DFT results

Ga5As4Sb(11-20) surface [R3m, #160], 6.2-Å-thick slab / GGA-PBE / E_vac − E_VBM: 4.92 eV
rock-salt TiN [Fm-3m], (110) surface, 9.0 Å film / DFT-LDA / work function: 3.46 eV [observed: TiN (Fm-3m): work function = 3.74 eV (approximate value)]
HfNiSn half-Heusler / r2SCAN meta-GGA / unit-cell parameter a: 6.069 angstrom [observed: a = 6.076 Å (laboratory powder XRD)]
RhO2 [P4_2/mnm, #136], fluorine substitutional on oxygen (FO), dopant: F, 25% / DFT-LDA (remark: doubtful: the average over energy may be far from the value at the Fermi level itself, and can even change the other way) / density of states N(E) averaged over approximately EF ± 0.4 eV: 0.583 states/eV per atom